formula & symmetry & case & method & remark & result & experimental value \\
\hline
AlBiCdS & R3m, rhombohedral & - & LDA & - & formation energy from the elements -0.34 eV atom⁻¹ & - \\
GeO8SiZr2 & I-4, tetragonal & - & PET-MAD-S 1.6 (machine-learned potential) & - & lattice thermal conductivity (κ_xx + κ_yy + κ_zz)/3 at 300 K 10.98 W m-1 K-1; κ_lat ⊥ c at 300 K 12.73 W m-1 K-1; lattice thermal conductivity κ_L along c at 300 K 7.471 W m-1 K-1; direction-averaged lattice contribution to the thermal conductivity at 300 K with every element isotopically pure 11.17 W m-1 K-1 & - \\
AuBa4 & Pm-3m, cubic & - & WC & - & V/N 52.8 Å³/atom & - \\
CdLiNbPt & F-43m, cubic & - & LC-ωPBE & without LO-TO splitting & highest phonon wavenumber at q = 0 (without LO–TO splitting) 432 cm⁻¹ & - \\
AsInTeZn & R3m, rhombohedral & - & HISS & - & computed band gap 1.34 eV & - \\
AuCuAl & Ama2 & - & PET-MAD-S 1.6 (machine-learned potential) & - & lowest zone-centre optic mode frequency (negative when imaginary) 44.64 cm⁻¹ & - \\
Mg2O5Te & Cmcm, orthorhombic & - & r²SCAN & - & formation energy from the elements -2.08 eV atom⁻¹ & - \\
Ga2NSc4 & I4/mmm, tetragonal & - & PET-MAD-S 1.6 (machine-learned potential) & - & formation energy from the elements -1.02 eV atom⁻¹ & - \\
BTi & P2_1/m, monoclinic & - & HSE & - & V/N 10.4 Å³/atom & BTi (Pnma): volume = 10.67 Å³/atom (diffraction) \\
Ti3In & I4/mmm & -1% uniaxial strain along [001] & MACE-MPA-0 (machine-learned potential) & - & V/N 18.1 Å³/atom & - \\
Na2In2S3Se & C2 & - & rev-vdW-DF2 & - & m_e* 0.25 m0 & - \\
Ca2Cu4SeTe3 & Cm, monoclinic & 3 GPa & r²SCAN & without LO-TO splitting & highest phonon wavenumber at q = 0 (without LO–TO splitting) 222 cm⁻¹ & - \\
CaMg2Te3 & Immm, orthorhombic & - & PET-OMAD-S (machine-learned potential) & without LO-TO splitting & highest phonon wavenumber at q = 0 (without LO–TO splitting) 212 cm⁻¹ & - \\
AsGaIn2N2 & P3m1, trigonal & sheared by +1.5% between the [1-100] and [11-20] axes & HSE & - & density of states N(E) averaged over approximately E_F ± 0.2 eV 0.061 states/eV per atom; energy relative to the unstrained structure 0.655 meV atom⁻¹; shear stress σ_s 0.782 GPa & - \\
Li2NaSb & R3m, rhombohedral & at the lattice parameters of NaLi2As & r²SCAN & - & computed band gap 0.62 eV & - \\
Cu3Ga & Pm-3m, cubic & - & PBEsol+D3(BJ) & - & density of states N(E) averaged over approximately E_F ± 0.4 eV 0.297 states/eV per atom & - \\
NbNi2Si2 & I4/mmm, tetragonal & - & HSE & - & V/N 12.7 Å³/atom & - \\
O4ScTa & C2/c, monoclinic & (001) plane strained biaxially by -1.2% & GGA-PBEsol & - & V/N 10.7 Å³/atom & - \\
BaIO6Rh & P312, trigonal & - & r2SCAN+D3(BJ) & - & formation energy from the elements -1.35 eV atom⁻¹ & - \\
ordered Sn0.125Si0.875 & Cm, monoclinic & (001) plane strained biaxially by +1.6%, remaining dimensions unchanged & HSE & - & computed E_g^dir 1.107 eV; energy relative to the unstrained structure 7.217 meV atom⁻¹; average in-plane stress (tensile positive) 3.225 GPa & - \\
NaBiF4 & I41/amd & on the lattice of AgBiF4 & HSE & - & lowest zone-centre optic mode frequency (negative when imaginary) -78.17 cm⁻¹ & - \\
Ca4SeSr2Te5 & C2/m, monoclinic & - & HSE & - & computed band gap 2.38 eV & - \\
Cd2S3Sn & Immm, orthorhombic & - & rev-vdW-DF2 & - & formation energy from the elements -0.62 eV atom⁻¹ & - \\
CaOSrTe & P6_3mc, hexagonal & - & r²SCAN & - & harmonic average of the effective mass of holes over crystal directions 0.752 m0 & - \\
Au2RhRu & I-4m2, tetragonal & - & GGA-PBEsol & - & lowest zone-centre optic mode frequency (negative when imaginary) 130.1 cm⁻¹ & - \\
CTi & I4/mmm, tetragonal & - & MACE-MPA-0 (machine-learned potential) & - & V/N 10.2 Å³/atom & CTi (Fm-3m): volume = 10.13 Å³/atom (diffraction) \\
Zr2Cu4ZnAl & P-3m1 & - & GGA-PBEsol & - & incompressibility 140 GPa & - \\
ordered Mg0.4Zn0.6Se & I-4m2, tetragonal & - & TM & - & harmonic average of the effective mass of holes over crystal directions 0.378 m0 & - \\
I7PbSnY & Cm, monoclinic & - & r²SCAN & - & formation energy from the elements -1.19 eV atom⁻¹ & - \\
HfP2Ti2Zr & I4mm, tetragonal & - & WC & - & density of states N(E) averaged over approximately E_F ± 0.2 eV 0.504 states/eV per atom & - \\
La2NiSn3 & Pmm2, orthorhombic & - & r²SCAN & - & V/N 27.1 Å³/atom & - \\
Ta4Nb4NiPd3 & I4mm & at 6 GPa & PET-OMAD-S (machine-learned potential) & - & lowest zone-centre optic mode frequency (negative when imaginary) 49.05 cm⁻¹ & - \\